Calculated properties

Hf₂TiSSe₅ in P3m1, trigonal by r2SCAN+D3(BJ) -> average volume per atom 23.6 Å³ per atom
Nb₅Ni₂ in I4/mmm, tetragonal by r²SCAN -> average volume per atom 15.9 Å³ per atom
Cu3N in Pm-3m by PBEsol -> average volume per atom 13.4 Å³ per atom [experimental value: volume 13.87 Å³/atom (diffraction)]
ordered Ta₀.₂₅Nb₀.₇₅As₀.₅P₀.₅ in C2, monoclinic, +3% equibiaxial strain in (001) by PET-OMat-S (machine-learned potential) -> average volume per atom 17.8 Å³ per atom